Simulation summary

PET-OMat-S (machine-learned potential) run on Zn2Cd2S3Se [P3m1, no. 156] finished: elastic constant C44 = 16.46 GPa, Poisson's ratio (Hill average) = 0.338, longitudinal speed of sound in a polycrystal = 4.225 km/s, transverse speed of sound in a polycrystal = 2.091 km/s, elastic Debye temperature = 242.5 K
DFT-LDA run on TiZrTe4 [C2/m, no. 12], at 3 GPa (remark: without LO-TO splitting) finished: highest zone-center phonon frequency = 270 cm-1
GGA-PBEsol run on Hg2AgBSe4 [I-4, no. 82], -1.6% biaxial strain in the (001) plane finished: volume = 23.2 Å³/atom
r2SCAN+rVV10 run on Ge3O4 [P21/c, no. 14], +1.5% uniaxial strain along [001], other dimensions held finished: calculated band gap = 2.67 eV
GGA-PBEsol run on HgZn5Se2Te4 [P3m1] finished: bulk modulus = 52 GPa
PET-MAD-S 1.6 (machine-learned potential) run on InMg3Ni2Rh2 [Fmmm, no. 69], +1.5% biaxial strain in the (100) plane finished: lowest optical phonon at the zone centre (negative if imaginary) = 54.20 cm⁻¹
r2SCAN meta-GGA run on Rh4YP3 [P4/mmm, no. 123] finished: density of states within about 0.2 eV of the Fermi level = 0.421 states/eV per atom
N12-SX run on antiperovskite AlLa3C finished: calculated band gap = 0.00 eV
r2SCAN meta-GGA run on Ba2CuNiGe6 [Amm2] finished: density of states within about 0.2 eV of the Fermi level = 0.315 states/eV per atom
r2SCAN meta-GGA run on Al2NP [P-4m2], -0.8% uniaxial strain along [100] finished: energy relative to the unstrained cell = 0.520 meV/atom, uniaxial stress, positive in tension = -1.377 GPa
DFT-LDA run on BaS3 [Aea2], -2.4% uniaxial strain along [010] finished: calculated smallest direct gap = 0.818 eV; vs measured: BaS3 (P-421m): optical gap 2.6 eV (give or take 0.1, at room temperature, from a Tauc plot of transmittance, on a polycrystalline film)
HISS run on Ga7PBi6 [I-4m2, no. 119] finished: volume = 29.4 Å³/atom
PET-OMAD-S (machine-learned potential) run on Li2MgSnSe4 [I-4] finished: lowest optical phonon at the zone centre (negative if imaginary) = 62.27 cm⁻¹
DFT-LDA run on MoNiGe [Pnma] finished: density of states within about 0.4 eV of the Fermi level = 0.712 states/eV per atom
MN12-SX run on Al6PAs4Sb [Pmm2, no. 25] finished: calculated band gap = 1.70 eV
PET-OMAD-S (machine-learned potential) run on GaInV10 [C2/m, no. 12], -1% biaxial strain in the (100) plane finished: volume = 13.5 Å³/atom